DFT results

Q: What does vdW-DF2 give for NaCl-type barium telluride?
A: The atomic volume is 47 Å3/atom.
As measured, it has a volume of 42.62 Å³/atom (diffraction).

Task: estimate the optB86b-vdW result for SrMgF₄ (strontium magnesium fluoride) (P2₁).
Answer: atomic volume 13 Å3/atom
As measured, it has a volume of 13.31 Å³/atom (298 K, diffraction).

Task: estimate the r2SCAN+rVV10 result for half-Heusler HfPtSn.
Answer: atomic volume 21 Å3/atom
Experimentally, HfPtSn (F-43m) has a volume of 20.94 Å³/atom (diffraction).

Task: estimate the r2SCAN+D4 result for LuCoC2 (Amm2).
Answer: atomic volume 11 Å3/atom

Q: What does PBE+D3 give for GdRh₂Si₂ (I4/mmm)?
A: The atomic volume is 16 Å3/atom.

Task: estimate the r2SCAN+D3 result for Na₂Ga₂GeS₆ (Fdd2).
Answer: atomic volume 23 Å3/atom
Measurements on it find a volume of 23.31 Å³/atom (293 K, diffraction).

Q: What does AM05 give for Ca4Al6WO16 (I-43m)?
A: The atomic volume is 15 Å3/atom.
In experiments on it, the volume is 14.85 Å³/atom (diffraction).

Task: estimate the SCAN result for NaBa2Cu3S5 (C2/m).
Answer: atomic volume 21 Å3/atom
In the lab, it shows a volume of 21.35 Å³/atom (293 K, diffraction).

Q: What does r²SCAN give for Zn₃As₂ (zinc arsenide) (P4₂/nmc)?
A: The atomic volume is 20 Å3/atom.
As measured, it has a volume of 20.33 Å³/atom (diffraction).

Task: estimate the OFR2 result for HfAu (P4/nmm).
Answer: atomic volume 19 Å3/atom

Task: estimate the RPBE result for GdRh2 (Fd-3m).
Answer: atomic volume 19 Å3/atom

Q: What does revPBE give for B1 sodium iodide?
A: The atomic volume is 37 Å3/atom.
In the lab, it shows a volume of 33.90 Å³/atom (diffraction).

Task: estimate the r²SCAN result for BaLa2In2S7 (Pbam).
Answer: atomic volume 25 Å3/atom

Task: estimate the PBE result for BaZnOS (barium zinc oxysulfide) (Cmcm).
Answer: atomic volume 20 Å3/atom
Experimentally, it has a volume of 19.47 Å³/atom (240 K, diffraction).

Q: What does PBEsol give for wolframite-type magnesium tungstate?
A: The atomic volume is 11 Å3/atom.
Measurements on MgWO4 (P2/c) find a volume of 10.98 Å³/atom (diffraction).

Q: What does AM05 give for Gd₃Ga₅O₁₂ (gadolinium gallium garnet) (Ia3̄d)?
A: The atomic volume is 12 Å3/atom.
Experimentally, it has a volume of 11.87 Å³/atom (diffraction).